{"compound": "TiTaSiGe", "space_group": "Pmm2", "system": "+0.8% biaxial strain in the (010) plane", "method": "PET-OMAD-S (machine-learned potential)", "atomic volume [A^3/atom]": 15.7}
{"compound": "GeC7", "space_group": "P-43m", "system": "(001) biaxial strain, ε_∥ = +1%, ε_⊥ = 0", "method": "r²SCAN", "harmonic mean of the directional hole effective masses [m_e]": 0.327, "E_strained − E_unstrained [meV atom⁻¹]": 3.740, "mean in-plane stress (negative in compression) [GPa]": 8.225}
{"compound": "Ta2WN3", "space_group": "P3", "method": "MS2", "D(E) averaged from about 0.4 eV below to about 0.4 eV above E_F [states/eV per atom]": 0.384}
{"compound": "In3GaP4", "space_group": "P-43m", "method": "PBE0", "calculated VBM–CBM gap [eV]": 2.45, "experiment": "In0.75Ga0.25P (P63mc): band gap 1.6 eV (nanostructure, 10 K, photoluminescence assigned to band-to-band emission)"}
{"compound": "β-SiC", "method": "PW91", "atomic volume [A^3/atom]": 10.5, "experiment": "volume 10.35 Å³/atom (diffraction)"}
{"compound": "BaPbTi2O6", "space_group": "I4mm", "system": "(001) biaxial strain, ε_∥ = +1.6%, ε_⊥ = 0", "method": "GGA-PBEsol", "harmonic mean of the directional hole effective masses [m_e]": 0.965, "E_strained − E_unstrained [meV atom⁻¹]": 6.660, "mean in-plane stress (negative in compression) [GPa]": 5.469}
{"compound": "NbMo3C2N2", "space_group": "Pmm2", "method": "PET-MAD-S 1.6 (machine-learned potential)", "remark": "without LO-TO splitting", "top zone-centre optical mode [cm-1]": 630}
{"compound": "Pd2Ni2GeSi3", "space_group": "Pm", "method": "MACE-MPA-0 (machine-learned potential)", "atomic volume [A^3/atom]": 13.7}
{"compound": "PtRu3GeSi3", "space_group": "Pm", "method": "MACE-MPA-0 (machine-learned potential)", "atomic volume [A^3/atom]": 14.4}
{"compound": "NbSnS3Se", "space_group": "P3m1", "system": "lattice fixed to that of VSnS3Se", "method": "PBE+D3(BJ)", "avg. NN distance r_NN [Å]": 2.538, "mean bond length between the Nb site and its 6 nearest neighbours [Å]": 2.502}
{"compound": "YLuSi2O7", "space_group": "C2", "method": "GGA-PBEsol", "harmonic mean of the directional hole effective masses [m_e]": 2.573, "Voigt–Reuss–Hill shear modulus [GPa]": 62.33, "isotropic Young's modulus in the Voigt–Reuss–Hill (VRH) scheme [GPa]": 164.0, "Poisson's ratio (Hill)": 0.316, "longitudinal wave velocity of the polycrystalline aggregate [km/s]": 6.730}
{"compound": "Ge4S2SeTe", "space_group": "Pm", "system": "(001) biaxial strain, ε_∥ = +2%, ε_⊥ = 0", "method": "rev-vdW-DF2", "conduction-band effective mass [m_e]": 0.25}
{"compound": "BaZrNi8Sn2", "space_group": "Cmmm", "system": "-1.5% uniaxial strain parallel to [100]", "method": "GGA-PBE", "atomic volume [A^3/atom]": 15.8}
{"compound": "Ge7S2Se5", "space_group": "Immm", "method": "AM05", "remark": "doubtful: it includes the strain energy of another functional's geometry", "E_f [eV/atom]": -0.19}
{"compound": "PtAu", "space_group": "P-6m2", "system": "biaxial ε_∥ = +2.25%, (0001) plane", "method": "PET-OMAD-S (machine-learned potential)", "remark": "without LO-TO splitting", "top zone-centre optical mode [cm-1]": 179}
{"compound": "YSc2In3N6", "space_group": "C2/m", "system": "+1.6% uniaxial strain along [010], other dimensions held", "method": "GGA-PBEsol", "remark": "doubtful: the gap is so narrow that the bands may be crossed or inverted", "calculated direct band gap [eV]": 0.330}